{"compound": "As3La8PSe4", "space_group": "C2", "method": "PET-OMAD-S (machine-learned potential)", "Hill-averaged shear modulus GH [GPa]": 19.79, "modulus of elasticity (Hill average) [GPa]": 54.41, "frequency of the highest optical mode at Γ in the computed cell [cm^-1]": 217.8, "mixing energy relative to La2AsSe and La2PSe in the C2/c structure [meV per atom]": -0.439, "Poisson's ratio (Hill)": 0.375, "speed of sound (longitudinal, polycrystalline) [km s⁻¹]": 3.978}
{"compound": "GePdPt (11-20)", "space_group": "P3m1", "system": "6.1 Å film", "method": "PBEsol", "surface energy [J/m^2]": 1.5}
{"compound": "B-vanadia", "space_group": "C2/c", "system": "Pt_{V}, 1 in 8", "method": "B3PW91", "calculated largest Eg near the Fermi energy [eV]": 2.016, "calculated HOMO-LUMO gap [eV]": 2.016, "net spin magnetisation per cell [μB]": 1, "maximum local spin moment [μB]": 0.600, "lab value": "undoped V2O5 (Pmmn): optical gap = 2.31 eV (powder, diffuse reflectance)"}
{"compound": "rhombohedral lanthanum aluminum oxide", "space_group": "R-3c", "system": "Eu_{La}, 1 in 8", "method": "HSE06", "calculated largest Eg near the Fermi energy [eV]": 3.565, "calculated HOMO-LUMO gap [eV]": 1.918, "net spin magnetisation per cell [μB]": 6, "maximum local spin moment [μB]": 5.923, "lab value": "undoped LaAlO3 (perovskite, R-3c): band gap = 5.6 eV"}
{"compound": "K2O4OsRb", "space_group": "I-4m2", "method": "MACE-MPA-0+D3(BJ) (machine-learned potential)", "enthalpy of formation [eV per atom]": -1.6}
{"compound": "PtPd4", "space_group": "I4/m", "system": "(110) surface, 4.3 Å film", "method": "r2SCAN", "surface energy [J/m^2]": 1.8}
{"compound": "AlO4W", "space_group": "C2/m", "system": "Ir_{W}, 1 in 6", "method": "OFR2", "net spin magnetisation per cell [μB]": 1, "maximum local spin moment [μB]": 0.515}
{"compound": "PtRh (110)", "space_group": "I41/amd", "system": "9.5 Å film", "method": "r2SCAN", "DOS within ~0.2 eV of EF [states/eV per atom]": 1.625}
{"compound": "Hf3S2Se2Te2", "space_group": "C2", "system": "2D sheet, 2 layers", "method": "HSE06+D3", "cleavage energy [J/m^2]": 0.2}
{"compound": "O6ScTaZr (100)", "space_group": "P42nm", "system": "9.6 Å film", "method": "HSE06", "surface energy [J/m^2]": 1.2}
{"compound": "Cu2GeHgS2Se2", "space_group": "C2", "system": "Cl_{Se}, 1 in 8", "method": "LDA", "remark": "doubtful: the moment doesn't fit the electron count, so bands are partly filled on this k-mesh", "calculated HOMO-LUMO gap [eV]": 0.000}
{"compound": "SrAg2Al5", "space_group": "Immm", "system": "neutral Sr vacancy, 32-atom cell, from the pure elements", "method": "PBEsol", "formation energy [eV]": 3.0}
{"compound": "Cu4MnTe4", "space_group": "I-42m", "method": "sX-LDA", "maximum local spin moment [μB]": 4.594}
{"compound": "BaO6SrTiZr", "space_group": "F-43m", "method": "PBEsol", "CBM effective mass [m0]": 0.58}
{"compound": "Ca2HfN4Ta", "space_group": "P2/m", "system": "P_{N} (next to 3 Ca, 2 Hf and 1 Ta), 1 in 16", "method": "HSE06", "DOS within ~0.4 eV of EF [states/eV per atom]": 0.172}
{"compound": "Pd3SiSr3", "space_group": "P-1", "method": "HSEsol", "DOS within ~0.4 eV of EF [states/eV per atom]": 0.373}